We ran r2SCAN+rVV10 on V2S3Se (Pm, #6) and found that its total magnetic moment per atom is 0.33 μB/atom.

We ran SCAN on rutile vanadium dioxide (P4_2/mnm, #136) (at the lattice parameters of CrO2) and found that its total magnetic moment per atom is 0.33 μB/atom.

When Ti3Zn2In (Cmmm, #65) is calculated with SOGGA, the total magnetic moment per atom is 0.02 μB/atom.

We ran DFT-LDA on MnPt5 (Cmmm, #65) and found that its total magnetic moment per atom is 0.73 μB/atom.

When Mg3NiO4 (Pm-3m, #221) is calculated with r2SCAN meta-GGA, the total magnetic moment per atom is 0.00 μB/atom.

When L12 TiCo3 is calculated with BLYP+SOC, the total magnetic moment per atom is 0.66 μB/atom.

When LaPdMnGe2 (I-4m2, #119) (at p = 20 GPa) is calculated with PBEsol+SOC, the total magnetic moment per atom is 0.62 μB/atom.

We ran OFR2 on cubic barium ruthenate (remark: doubtful) and found that its total magnetic moment per atom is 0.38 μB/atom. In experiments on it, the saturation moment per atom is 0.16 μB (3C cubic perovskite).

We ran DFT-LDA on MoRuIrO6 (P3m1) (-0.5% biaxial strain in the (0001) plane) and found that its total magnetic moment per atom is 0.20 μB/atom.

When Sr2TiRuO6 (I4/m, #87) (at p = 20 GPa) is calculated with TM, the total magnetic moment per atom is 0.20 μB/atom.

When Sr2MnZnO2S2 (Cm, #8) is calculated with LDA+U, the total magnetic moment per atom is 0.00 μB/atom.

When Mn3BiI3 (Pm, #6) is calculated with r2SCAN meta-GGA (remark: not the ground state; doubtful: it relaxed to a cell whose proportions differ from the given one's by over 8%), the total magnetic moment per atom is 2.14 μB/atom.

When MnSn (P6/mmm, #191) is calculated with HISS, the total magnetic moment per atom is 2.07 μB/atom.

We ran r2SCAN+rVV10 on NbTaCo (Imma) (on the lattice of NbTaV) and found that its total magnetic moment per atom is 0.51 μB/atom.

We ran GGA-PBEsol on Fe4Pt4AlGa (P2/m, #10) and found that its total magnetic moment per atom is 1.11 μB/atom.

We ran HSE06 hybrid DFT on ZrMoNi2Ge4 (P4mm) and found that its total magnetic moment per atom is 0.17 μB/atom.

We ran r2SCAN meta-GGA on Co2Ni3Cu (P4/mmm, #123) and found that its total magnetic moment per atom is 0.94 μB/atom.

When PdFeOTe (P4/nmm, #129) (uniaxial [110] strain of -1%) is calculated with optB88-vdW+U, the total magnetic moment per atom is 1.03 μB/atom.

We ran AM05+SOC on PtCo2Pd (P4mm, #99) and found that its total magnetic moment per atom is 1.01 μB/atom.

We ran HISS on KFe2IO6 (R3, #146) and found that its total magnetic moment per atom is 0.00 μB/atom.

We ran GGA-PBEsol on rhombohedral lanthanum ferrite ((0001)-plane biaxial strain: -1.2%) and found that its total magnetic moment per atom is 0.56 μB/atom. In the lab, unstrained LaFeO3 (orthorhombic perovskite, Pnma) shows a saturation moment per atom of 0.0088 μB (single crystal, in a saturating field, weak ferromagnetic moment of canted antiferromagnet).

When CrSb2 (chromium diantimonide) (I4/mcm, #140) is calculated with HSE06 hybrid DFT, the total magnetic moment per atom is 1.19 μB/atom. Measurements on it find a saturation moment per atom of 0.4 μB (saturation moment).

We ran GGA-PBEsol on Fe6Co4MnNi (C2/m, #12) and found that its total magnetic moment per atom is 2.13 μB/atom.

When Cs2MoOBr5 (I4mm, #107) ((001)-plane biaxial strain: -1.5%) is calculated with PBEsol+U, the total magnetic moment per atom is 0.11 μB/atom.

When MoN2F4 (P-1) is calculated with DFT-LDA, the total magnetic moment per atom is 0.29 μB/atom.

We ran HISS on MgBeCu2F8 (P-1) and found that its total magnetic moment per atom is 0.17 μB/atom.

When Zr2Fe (Cmcm) is calculated with OFR2, the total magnetic moment per atom is 0.11 μB/atom.

When Ta3Mn2Fe (P4/mmm, #123) (at the lattice parameters of V3Mn2Fe) is calculated with optB88-vdW+SOC, the total magnetic moment per atom is 0.05 μB/atom.

We ran PBEsol+SOC on VZn3 (Cmcm, #63) and found that its total magnetic moment per atom is 0.19 μB/atom.

We ran TASK on CeAu2Al (Fm-3m) (on the lattice of CeAu2In) and found that its total magnetic moment per atom is 0.22 μB/atom.

When ZrMoS3Te (P3m1) is calculated with MS2, the total magnetic moment per atom is 0.12 μB/atom.

We ran PBEsol+SOC on hexagonal iron germanide (uniaxial [1-100] strain of -2.4%) and found that its total magnetic moment per atom is 0.69 μB/atom. As measured, unstrained FeGe (B20, P213) has a saturation moment per atom of 0.5 μB (bulk, field-saturated helimagnet).